Simulation summary

Within HSE, the (110) surface of V2CoPd (P4/mmm) (3.7 Å film) is found to have an electronic DOS in a window of about ±0.2 eV centered on the Fermi energy of 0.823 states/eV per atom.
A Gd atom occupying an Y lattice site (GdY) (site 2 of 2) in hexagonal yttrium indium oxide (P6_3cm) (1 in 6) was studied in HSE, where its computed largest eigenvalue gap in the neighborhood of the Fermi level equals 3.526 eV, its computed energy separation between the highest filled and lowest empty states equals 3.526 eV, its net spin magnetic moment per cell equals 7 μ_B and its highest spin magnetic moment among all atomic sites equals 6.941 μ_B. As measured, undoped YInO3 (P63cm) has a band gap of 3.8 eV (powder, diffuse reflectance edge).
A Si atom occupying an Al lattice site (SiAl) in rhombohedral BaAl (R-3m) (1 in 14) was studied in r2SCAN+SOC, where its substitution energy E_sub equals -0.5 eV.
RbInBr2 (C2/c) was studied in GGA-PBEsol, where its bulk modulus B_0 equals 12 GPa.
the (0 1 0) rhombohedral NaAgF2 surface (R-3m) (9.8 Å film) was studied in GGA-PBEsol, where its electron affinity equals 3.5 eV.
Within r²SCAN, tetragonal TaSe4 (P4/mcc) is found to have a ρ of 7.203 g cm⁻³, an average nearest-neighbor distance of 2.575 Å, an a of 5.969 Å, a unit-cell edge length c of 6.430 Å and a Se–neighbour distance averaged over the 5 closest atoms of 2.795 Å.
the (1 0 1) tetragonal CoIn2 surface (I4/mcm) (8.4 Å film) was studied in r²SCAN, where its WF equals 4.4 eV.
Within HSE12s, triclinic Hf5Ta2C7 (P-1) is found to have an electronic DOS in a window of about ±0.4 eV centered on the Fermi energy of 0.157 states/eV per atom.
orthorhombic HgZnS2 (Pna2_1) was studied in r²SCAN, where its effective mass of electrons equals 0.12 m0.
Within HISS, the (10-10) hexagonal ScCuIn surface (P-62m) (12.7 Å film) (remark: doubtful: it includes the strain energy of another functional's geometry) is found to have a surface formation energy of 1.6 J/m2.
Within HSE, the (0 0 1) orthorhombic YbCoO3 surface (Pnma) (10.0 Å film) (remark: doubtful: it includes the strain energy of another functional's geometry) is found to have a surface formation energy of 1.8 J/m2.
Within r2SCAN+D3(BJ), Ga4TeS3 (Cm) is found to have an a of 16.29 Å, a lattice parameter b of 3.724 Å and a unit-cell edge length c of 6.401 Å.
Within GGA-PBEsol, a neutral O vacancy (site 5 of 5) in K2N2O5 (P1) (54-atom cell) is found to have a net spin magnetic moment per cell of 2 μ_B and a highest spin magnetic moment among all atomic sites of 0.604 μ_B.
the (1 1 0) tetragonal Zr2Pd2AlSb surface (I-42d) (11.0 Å film) was studied in HISS+SOC (remark: doubtful: the gap is so narrow that the bands may be crossed or inverted), where its computed smallest direct gap equals 0.220 eV.
Neutral Al on the As site (AlAs) (site 5 of 7) in rhombohedral InGa4Al2As7 (R3m) (42-atom cell) was studied in HSEsol (remark: doubtful: the moment doesn't fit the electron count, so bands are partly filled on this k-mesh), where its computed energy separation between the highest filled and lowest empty states equals 0.000 eV, its net spin magnetic moment per cell equals 1 μ_B and its highest spin magnetic moment among all atomic sites equals 0.120 μ_B.
Within r²SCAN, the (10-10) hexagonal Zr3CuAl3Si2 surface (P-62m) (17.4 Å film) is found to have an average nearest-neighbor distance of 2.575 Å, a slab thickness between the outermost nuclei of 15.98 Å and a smallest interatomic separation of 2.485 Å.